r²SCAN run on Mn5In (Cmmm, orthorhombic) (remark: doubtful: it relaxed to a cell whose proportions differ from the given one's by over 8%) finished: volume = 16.1 A^3/atom
r²SCAN run on TaMo2W3Al2 (C2, monoclinic) finished: volume = 15.6 A^3/atom
MACE-MPA-0 (machine-learned potential) run on Ga6N3P2As (Pmm2, orthorhombic) finished: volume = 16.3 A^3/atom
CHGNet 0.3.0 (machine-learned potential) run on AuCu (Pm-3m), -2.4% biaxial strain in the (001) plane finished: volume = 15.0 A^3/atom [observed: unstrained AuCu (P4/mmm): volume 14.39 Å³/atom (diffraction)]
HSE06 run on Ta3W2CN4 (P3m1, trigonal) finished: volume = 10.5 A^3/atom
rev-vdW-DF2 run on Ga2TeSe (P63mc, hexagonal) finished: volume = 27.9 A^3/atom
PBEsol run on Hf5N4 (R-3m) finished: volume = 12.6 A^3/atom
PBEsol run on Ta4CdC2As (P-6m2, hexagonal) finished: volume = 14.6 A^3/atom
PBEsol run on RaN2 (C2/c, monoclinic), -0.75% biaxial strain in the (010) plane finished: volume = 19.2 A^3/atom
MACE-MPA-0 (machine-learned potential) run on Nb4CoPt3Si4 (Pm, monoclinic) finished: volume = 14.8 A^3/atom
HSE06 run on Rb2CdGeO4 (I-4, tetragonal) finished: volume = 18.2 A^3/atom
r²SCAN+rVV10 run on La2PbI2 (R-3m, rhombohedral), +1% biaxial strain in the (001) plane finished: volume = 41.0 A^3/atom
r²SCAN run on TaPt3 (Pm-3m), -1% biaxial strain in the (110) plane finished: volume = 15.6 A^3/atom [observed: unstrained TaPt3 (Pmmn): volume 15.39 Å³/atom (diffraction)]
PET-MAD-S 1.6 (machine-learned potential) run on SrSnO3 (Imma, orthorhombic), at 7.5 GPa finished: volume = 12.7 A^3/atom [observed: SrSnO3 (Pnma) at ambient pressure: volume 13.13 Å³/atom (diffraction)]
PET-MAD-S 1.6 (machine-learned potential) run on ZnTe (P63/mmc, hexagonal), at 4 GPa finished: volume = 26.3 A^3/atom [observed: ZnTe (F-43m) at ambient pressure: volume 28.22 Å³/atom (diffraction)]
PBEsol run on Ba2CdReO6 (Fm-3m) finished: volume = 14.2 A^3/atom
r²SCAN+D3(BJ) run on Ti3C2As (P63/mmc, hexagonal), -3% biaxial strain in the (10-10) plane finished: volume = 11.6 A^3/atom
PBEsol run on BaV2HfO6 (P4/mmm, tetragonal) finished: volume = 11.2 A^3/atom
HSE06 run on Si3GeC4 (Amm2, orthorhombic), at 3 GPa finished: volume = 11.0 A^3/atom
r²SCAN run on Pb4Sn2Se5Te (P3m1), at 6 GPa finished: volume = 26.8 A^3/atom
AM05 run on K2N2F (C2/m, monoclinic) finished: volume = 18.4 A^3/atom
PBEsol run on Ta2MoSi5C8 (R3m, rhombohedral) finished: volume = 11.6 A^3/atom
HSE12s run on TiCuSi (P63/mmc, hexagonal) finished: volume = 13.5 A^3/atom
SevenNet-l3i5 (machine-learned potential) run on Al6P2AsSb3 (P3m1, trigonal) finished: volume = 25.7 A^3/atom
SevenNet-0+D3(BJ) (machine-learned potential) run on Sr3Sc4O9 (R3) finished: volume = 13.7 A^3/atom
HSE06+D3(BJ) run on TaWS3Se (P3m1, trigonal) finished: volume = 18.0 A^3/atom
PBEsol run on V3Ir2 (P4/mmm, tetragonal) finished: volume = 13.3 A^3/atom
HSE06 run on Gd2Co2B3C (P1, triclinic), at 1.5 GPa finished: volume = 13.5 A^3/atom
r²SCAN+D3(BJ) run on Zr4In2AlGa (Cmmm), +2% biaxial strain in the (001) plane finished: volume = 20.7 A^3/atom
MS-PBEl run on Sr6TaO8 (Fm-3m, cubic) finished: volume = 18.2 A^3/atom
HSE06 run on TaTi3Si4C8 (R3m, rhombohedral), at 8 GPa finished: volume = 11.3 A^3/atom
SevenNet-0 (machine-learned potential) run on La4IrRh3Au2 (Cm, monoclinic), +2.25% uniaxial strain along [100] finished: volume = 24.1 A^3/atom